Computed values

We ran DFT (r2SCAN) on AcCoO3 (#221) and found that its theoretical band gap is 0.00 eV.

Experimentally, NaSbS2 (monoclinic, C2/c) has a band gap of 1.73 eV (powder, 300 K, UV-Vis diffuse reflectance). We ran hybrid DFT (HSE06) on NaSbS2 (#227) and found that its theoretical band gap is 1.87 eV.

When GaTe (layered, C2/m) is measured, the band gap is 1.8 eV (0 K). We ran hybrid DFT (HSE06) on GaTe (#160) and found that its theoretical band gap is 1.00 eV.

We ran r2SCAN+U+rVV10 on cubic CsFeO2 and found that its theoretical band gap is 3.94 eV.

We ran optB86b-vdW on PNH3I3 (#1) and found that its theoretical band gap is 1.74 eV.

When Mn2PN3 (#36) is calculated with hybrid DFT (HSE06), the theoretical band gap is 3.54 eV.

We ran hybrid DFT (HSE06) on TlDyF4 (#123) (remark: 4f levels left out) and found that its theoretical band gap is 4.32 eV.

We ran hybrid DFT (HSE06) on LiAuSe (#63) and found that its theoretical band gap is 2.35 eV.